{"compound": "monoclinic Pd4Ag3Cu", "space_group": "C2/m, No. 12", "system": "gold incorporated on the silver sublattice (next to 4 Ag and 8 Pd), 1 in 12", "method": "r2SCAN", "a-axis lattice constant [Å]": 5.572, "cell parameter along the b axis [Å]": 5.571, "lattice constant c [Å]": 8.386, "doped-site bond distance d_avg, averaged over the 12 nearest neighbours [Å]": 2.826, "ΔV_atom/V_atom [%]": 0.081}
{"compound": "tetragonal K2GeCl6", "space_group": "I4/m, No. 87", "method": "r2SCAN", "a-axis lattice constant [Å]": 6.877, "lattice constant c [Å]": 9.867}
{"compound": "tetragonal CuAl3As2Se2", "space_group": "P-4m2, No. 115", "system": "antimony incorporated on the arsenic sublattice, 1 in 8", "method": "r2SCAN", "a-axis lattice constant [Å]": 4.001, "lattice constant c [Å]": 11.30, "doped-site bond distance d_avg, averaged over the 4 nearest neighbours [Å]": 2.593, "ΔV_atom/V_atom [%]": 1.711}
{"compound": "FrZnI3", "space_group": "Cmc21", "method": "HSE06", "a-axis lattice constant [Å]": 8.535, "cell parameter along the b axis [Å]": 16.47, "lattice constant c [Å]": 7.088, "calculated density [g/cm³]": 4.461, "mean nearest-neighbor separation [Å]": 2.892, "shortest interatomic distance [Å]": 2.588}
{"compound": "monoclinic AgCrTeF2", "space_group": "P2/m, No. 10", "system": "sulfur incorporated on the fluorine sublattice, 1 in 12", "method": "PBEsol", "a-axis lattice constant [Å]": 3.987, "cell parameter along the b axis [Å]": 5.734, "lattice constant c [Å]": 3.856, "doped-site bond distance d_avg, averaged over the 2 nearest neighbours [Å]": 2.254, "ΔV_atom/V_atom [%]": 0.894}
{"compound": "Rh2Ni3", "system": "(001) thin film, about 13 Å thick ({110} on the underlying cubic axes)", "method": "PBEsol", "a-axis lattice constant [Å]": 2.594, "cell parameter along the b axis [Å]": 3.524, "mean nearest-neighbor separation [Å]": 2.485, "distance between the outermost atomic planes [Å]": 11.34}
{"compound": "monoclinic Y2Cu2Ge", "space_group": "C2/m, No. 12", "method": "r2SCAN", "a-axis lattice constant [Å]": 4.138, "cell parameter along the b axis [Å]": 13.18, "lattice constant c [Å]": 3.600, "calculated density [g/cm³]": 6.384, "mean nearest-neighbor separation [Å]": 2.676, "average distance from Ge to its 2 nearest neighbors [Å]": 2.625}
{"compound": "In2AlGa5As6Sb2", "space_group": "P3m1", "system": "far pair", "method": "r2SCAN", "a-axis lattice constant [Å]": 8.324, "lattice constant c [Å]": 13.74, "minimum distance between the two aluminum atoms [Å]": 6.809}
{"compound": "orthorhombic Sc5PBi4", "space_group": "Immm, No. 71", "method": "r2SCAN", "a-axis lattice constant [Å]": 4.099, "cell parameter along the b axis [Å]": 5.913, "lattice constant c [Å]": 20.99, "calculated density [g/cm³]": 7.126, "mean nearest-neighbor separation [Å]": 2.883, "average distance from Bi to its 6 nearest neighbors [Å]": 2.983}
{"compound": "cubic ScZrF6", "space_group": "Fm-3m, No. 225", "system": "hafnium incorporated on the zirconium sublattice, 1 in 4", "method": "r2SCAN", "a-axis lattice constant [Å]": 8.251, "doped-site bond distance d_avg, averaged over the 6 nearest neighbours [Å]": 2.019, "ΔV_atom/V_atom [%]": -0.321}
{"compound": "orthorhombic RhIn2S4", "space_group": "Imma, No. 74", "system": "phosphorus incorporated on the sulfur sublattice (next to 3 In and 1 Rh), 1 in 16", "method": "r2SCAN", "a-axis lattice constant [Å]": 7.477, "cell parameter along the b axis [Å]": 7.629, "lattice constant c [Å]": 10.45, "doped-site bond distance d_avg, averaged over the 4 nearest neighbours [Å]": 2.472, "ΔV_atom/V_atom [%]": 0.043}
{"compound": "cubic SrAu4In", "space_group": "F-43m, No. 216", "system": "potassium incorporated on the strontium sublattice, 12.5% K", "method": "r2SCAN", "a-axis lattice constant [Å]": 8.005, "doped-site bond distance d_avg, averaged over the 16 nearest neighbours [Å]": 3.342, "ΔV_atom/V_atom [%]": 0.050}
{"compound": "rhombohedral InAsF6", "space_group": "R-3, No. 148", "expt.": "a = 7.503, c = 7.746 Å (single crystal, 200 K, single-crystal X-ray diffraction)", "method": "r2SCAN", "a-axis lattice constant [Å]": 7.448, "lattice constant c [Å]": 7.564, "calculated density [g/cm³]": 4.164, "mean nearest-neighbor separation [Å]": 1.895, "shortest interatomic distance [Å]": 1.743}
{"compound": "tetragonal Sc2Pt3CuSi4", "space_group": "P-4m2, No. 115", "method": "r2SCAN", "a-axis lattice constant [Å]": 3.890, "lattice constant c [Å]": 10.48}
{"compound": "monoclinic ordered WS0.5Te1.5", "space_group": "Pm, No. 6", "system": "antimony incorporated on the tungsten sublattice (site 2 of 4), 12.5% Sb", "method": "r2SCAN+D3(BJ)", "a-axis lattice constant [Å]": 6.161, "cell parameter along the b axis [Å]": 3.461, "lattice constant c [Å]": 14.28, "doped-site bond distance d_avg, averaged over the 2 nearest neighbours [Å]": 2.524, "ΔV_atom/V_atom [%]": 2.631}
{"compound": "trigonal ordered Mg2Sn1.5Ge1.5O8", "space_group": "P3m1, No. 156", "method": "r2SCAN", "a-axis lattice constant [Å]": 6.000, "lattice constant c [Å]": 9.359}
{"compound": "magnesiocoulsonite (MgV2O4)", "system": "calcium incorporated on the vanadium sublattice, 12.5% Ca", "method": "r2SCAN", "remark": "not the ground state", "a-axis lattice constant [Å]": 8.479, "doped-site bond distance d_avg, averaged over the 6 nearest neighbours [Å]": 2.242, "ΔV_atom/V_atom [%]": 3.101}
{"compound": "Y2Se2Te", "space_group": "Immm", "system": "I substituting for Te, 1 in 7", "method": "r2SCAN", "a-axis lattice constant [Å]": 4.248, "cell parameter along the b axis [Å]": 5.665, "lattice constant c [Å]": 13.25, "doped-site bond distance d_avg, averaged over the 4 nearest neighbours [Å]": 3.218, "ΔV_atom/V_atom [%]": -1.088}
{"compound": "2H-NbS2", "space_group": "P6_3/mmc, No. 194", "system": "gadolinium incorporated on the niobium sublattice, 1 in 8", "method": "rVV10", "a-axis lattice constant [Å]": 3.442, "lattice constant c [Å]": 11.96, "doped-site bond distance d_avg, averaged over the 6 nearest neighbours [Å]": 2.681, "ΔV_atom/V_atom [%]": 3.625}
{"compound": "triclinic Sr2CrN3", "space_group": "P-1, No. 2", "system": "barium incorporated on the strontium sublattice (site 1 of 2), 1 in 12", "method": "r2SCAN", "a-axis lattice constant [Å]": 5.763, "cell parameter along the b axis [Å]": 5.965, "lattice constant c [Å]": 6.667, "doped-site bond distance d_avg, averaged over the 6 nearest neighbours [Å]": 2.764, "ΔV_atom/V_atom [%]": 1.457}
{"compound": "tetragonal MgNiAu6", "space_group": "P4/mmm, No. 123", "system": "calcium incorporated on the magnesium sublattice, 1 in 4", "method": "r2SCAN", "a-axis lattice constant [Å]": 5.820, "lattice constant c [Å]": 3.965, "doped-site bond distance d_avg, averaged over the 12 nearest neighbours [Å]": 2.959, "ΔV_atom/V_atom [%]": 1.687}
{"compound": "orthorhombic La2ScRh4Ge3", "space_group": "C222, No. 21", "system": "gallium incorporated on the germanium sublattice (8-fold site), 1 in 9", "method": "r2SCAN", "a-axis lattice constant [Å]": 5.918, "cell parameter along the b axis [Å]": 5.920, "lattice constant c [Å]": 10.93, "doped-site bond distance d_avg, averaged over the 8 nearest neighbours [Å]": 2.805, "ΔV_atom/V_atom [%]": 0.235}
{"compound": "tetragonal Mg4Zn3O7", "space_group": "I4/mmm, No. 139", "method": "r2SCAN", "a-axis lattice constant [Å]": 2.992, "lattice constant c [Å]": 29.67}
{"compound": "orthorhombic LaGaSe2", "space_group": "Cmcm, No. 63", "method": "r2SCAN", "a-axis lattice constant [Å]": 4.181, "cell parameter along the b axis [Å]": 24.99, "lattice constant c [Å]": 4.228, "calculated density [g/cm³]": 5.513, "mean nearest-neighbor separation [Å]": 2.777, "shortest interatomic distance [Å]": 2.436}